Sr2RuSnO6 (I4/m), at 2.5 GPa by PET-OMat-S (machine-learned potential) → average volume per atom 12.9 Å³ per atom
RuCo2Cu (C2/m) by DFT (PBEsol) (remark: not the ground state) → average volume per atom 11.4 Å³ per atom
LiGaTe2 (R3m) by AM05 (remark: doubtful) → density of states within about 0.2 eV of the Fermi energy 0.055 states/eV per atom
InAl3O6 (R3) by HSE06@PBE → calculated minimum direct energy gap 5.508 eV
V6GeSi (Pm-3) by LAK → density of states within about 0.2 eV of the Fermi energy 1.277 states/eV per atom
MgCd2Zn3O6 (P3m1) by r2SCAN meta-GGA (remark: doubtful: it includes the strain energy of another functional's geometry) → formation enthalpy -1.66 eV atom⁻¹
tetragonal K2SnCl6 (P4/mnc) by DFT (PBE) (remark: doubtful: it includes the strain energy of another functional's geometry) → formation enthalpy -1.49 eV atom⁻¹ [experiment: K2SnCl6 (Fm-3m): formation enthalpy = -1518 kJ/mol, or -1.748 eV/atom (single crystal, 298 K)]
CoTiO2Br2, sheet, -2% uniaxial strain in its plane, at right angles to a shortest lattice vector by DFT (PBEsol) (remark: doubtful) → workfunction 5.70 eV
Hf3ZrO8 (P1), +0.75% shear strain between [010] and [001] by SevenNet-0 (machine-learned potential) → strain energy per atom 0.176 meV atom⁻¹, τ 0.640 GPa
MnHg2VF10 (P2_1/c) by PBE+U → net spin moment 0.43 Bohr magnetons per atom
HfSi5C6 (P3m1) by DFT (PBEsol) → me* 0.93 m_e
ZnSn3O4 (P4mm), at 2 GPa by HSE06@PBE → calculated VBM–CBM gap 1.22 eV
Pd6GeSi2 (P-6) by MACE-MPA-0 (machine-learned potential) (remark: without LO-TO splitting) → highest-frequency Γ mode without LO–TO splitting 347 1/cm
Fe2CoMn2 (I4mm) by DFT (PBEsol) → average volume per atom 10.9 Å³ per atom
silicon dioxide (SiO2) (Fddd), -0.5% uniaxial strain along [100] by DFT (PBE) → harmonic mean of the directional hole effective masses 2.401 m_e, strain energy per atom 0.111 meV atom⁻¹, applied uniaxial stress (σ > 0 for tension) -0.506 GPa
anti-CdCl2-type Cs2O (R-3m), -2.25% biaxial strain in the (0001) plane by r2SCAN meta-GGA → average volume per atom 33.6 Å³ per atom [experiment: unstrained Cs2O (R-3m): volume = 33.10 Å³/atom (diffraction)]
ScSbSTe2 (R3m) by PBE+D3(BJ) → average volume per atom 27.3 Å³ per atom
CdMn3Se4 (P3m1), +0.8% biaxial strain in the (0001) plane by r2SCAN meta-GGA → net spin moment 1.88 Bohr magnetons per atom
Sr2PtSeO6 (I4/m) by DFT (PBEsol) (remark: doubtful: it includes the strain energy of another functional's geometry) → formation enthalpy -1.57 eV atom⁻¹
thallium arsenic selenide (Tl3AsSe3) (R3m), +2% biaxial strain in the (10-10) plane by HSE06@PBE → calculated VBM–CBM gap 1.50 eV [experiment: unstrained Tl3AsSe3 (R3m): band gap = 1.3 eV]
W2GeSi3 (Amm2) by MACE-MPA-0 (machine-learned potential) → average volume per atom 13.9 Å³ per atom
trisodium vanadate (Na3VO4) (I-42m) by DFT (PBE) → calculated VBM–CBM gap 3.83 eV
ZnCdAl (P4mm), -2% uniaxial strain along [110] by PET-OMat-S (machine-learned potential) → strain energy per atom 1.292 meV atom⁻¹, applied uniaxial stress (σ > 0 for tension) -1.130 GPa
Ge2Sb2SeTe4 (Cm), -3% biaxial strain in the (010) plane by DFT (PBEsol) → average in-plane stress (tensile positive) -3.348 GPa